Sc2GaN3 in I4/mmm by PBEsol → calculated direct gap E_g,dir 0.372 eV
Nb6Zn7 intermetallic in R-3m, #166, biaxially strained by -4.5% in the (0001) plane by LDA → a 4.748 Å, cell length c 27.83 Å, crystal density 9.307 g/cm³, ⟨d_NN⟩ 2.501 Å, smallest first-neighbour distance of zinc 2.347 Å, maximum distance from Zn to its first-shell neighbors 2.969 Å
HfSSe3Ta in P3m1, #156 by PBE+D3(BJ) → crystal density 7.980 g/cm³, ⟨d_NN⟩ 2.587 Å, a 3.545 Å, cell length c 12.02 Å, mean bond length between the Ta site and its 6 nearest neighbours 2.559 Å
La2YScO6 in Amm2, at 10 GPa by PBEsol (remark: doubtful) → reciprocal of the direction-averaged inverse hole effective mass 1.179 m0
Pb3S2Se in P-3m1, #164, biaxially strained by +0.8% in the (0001) plane by LDA → calculated band gap E_g 0.0 eV
AsBaNi2P in P4mm, #99, +1.6% [110] uniaxial strain, lateral dimensions fixed by PBE → ⟨d_NN⟩ 2.529 Å, smallest first-neighbour distance of barium 3.336 Å, maximum distance from Ba to its first-shell neighbors 3.998 Å
CdSeTeZn in Pm, #6 by PBE → smallest first-neighbour distance of selenium 2.485 Å, maximum distance from Se to its first-shell neighbors 2.689 Å
PbSnS2 (lead tin sulfide) in Pmc21, #26 by rev-vdW-DF2 → calculated band gap E_g 0.8 eV; vs observed: PbSnS2 (Pnma): optical gap 1.05 eV
GaInSSe in P-6m2, #187 by r²SCAN+rVV10 → lowest Γ-point phonon frequency excluding acoustic modes (imaginary reported as negative) 19.57 cm⁻¹
CuLaO6SrTe in F-43m, #216 by r²SCAN → volume per atom 13 Å³/atom
SrSnNb2O6 in P4/mmm by RPBE → DOS within ~0.2 eV of E_F 0.303 states/eV per atom
ZrW2Mo in P2/m by SCAN (remark: doubtful: it includes the strain energy of another functional's geometry) → E_f 0.1 eV atom⁻¹
Ca2O8TeW in I-4, #82, (100) plane strained biaxially by -3%, remaining dimensions unchanged by MACE-MPA-0 (machine-learned potential) → total energy per atom referenced to zero strain 13.79 meV per atom, avg. in-plane stress (+ = tension) -5.740 GPa
W3MoS8 (tungsten molybdenum sulfide) in P-6m2, #187, pressurized to 6 GPa by PBE+D3(BJ) → electron effective mass 0.46 m0
AlB2N4Y in P3m1, #156 by HSE06@PBE → calculated direct gap E_g,dir 1.984 eV
CoGeNiSi in Pm, #6, uniaxially strained by -2.4% along [100] by RPBE → volume per atom 13 Å³/atom
tetragonal BiBrO by r²SCAN+D3(BJ) → lowest Γ-point phonon frequency excluding acoustic modes (imaginary reported as negative) 60.78 cm⁻¹
InNO4 in P3121, #152 by MACE-MPA-0 (machine-learned potential) (remark: without LO-TO splitting) → highest Γ-point phonon frequency 954 cm⁻¹
Ge2O6SnZr in P4/mmm, #123 by HSE06@PBE → calculated band gap E_g 3.0 eV
Mg3Hf2O7 (magnesium hafnium oxide) in Cmc21, #36, biaxially strained by +1.5% in the (001) plane by PBE0@PBE → calculated direct gap E_g,dir 6.670 eV
Ba2ScTaO6 (barium scandium tantalum oxide) in P4/mmm, #123 by PBEsol → calculated direct gap E_g,dir 1.253 eV; vs observed: Ba2ScTaO6 (Fm-3m): band gap 4.66 eV (powder, diffuse reflectance)
La2TiScO6 (lanthanum titanium scandium oxide) in P4/mmm, #123 by PBEsol → crystal density 6.196 g/cm³, ⟨d_NN⟩ 2.132 Å, a 3.969 Å, cell length c 7.937 Å, mean bond length between the Sc site and its 6 nearest neighbours 2.003 Å
CN4Zr5 in R-3m, #166, biaxially strained by -0.8% in the (10-10) plane by PBEsol → a 3.248 Å, cell length c 39.24 Å, crystal density 7.336 g/cm³, ⟨d_NN⟩ 2.269 Å, smallest first-neighbour distance of carbon 2.280 Å, maximum distance from C to its first-shell neighbors 2.289 Å
PbPtF6 (lead platinum fluoride) in R-3m, #166 by SevenNet-0 (machine-learned potential) → volume per atom 14 Å³/atom